DFT results

formula  space group  case  theory  result  measured
rhombohedral CaHfN₂  #166  (10-14)-oriented surface  band alignment in G0W0 (on r2SCAN's bands)  G0W0 ionization potential of the most stable surface 4.21 eV  -
MoIn15As16  Fmm2  -  HSEsol  volume 28 Å³/atom  -
tetragonal Sr₄As₂O  #139  (001)-oriented surface  r2SCAN+rVV10  γ_surf 0.7 J/m²  -
hexagonal Ho₅Tl₄  #193  -  r2SCAN meta-GGA  shear modulus G 30 GPa; E 78 GPa  -
tetragonal LaMn₂Si₂  #139  (103)-oriented surface, without spin polarization  r2SCAN meta-GGA  work function φ 4.0 eV  -
Pd2Si  P-62m  -  r2SCAN meta-GGA  calculated E_gap 0.0 eV  band gap = 0 eV (a metal, no gap)
wurtzite MnO  -  -  r2SCAN+U  volume 13 Å³/atom  volume = 13.26 Å³/atom (diffraction)
trigonal Fe₂Co₃Si  #164  -  r2SCAN meta-GGA  shear modulus G 122 GPa; E 306 GPa  -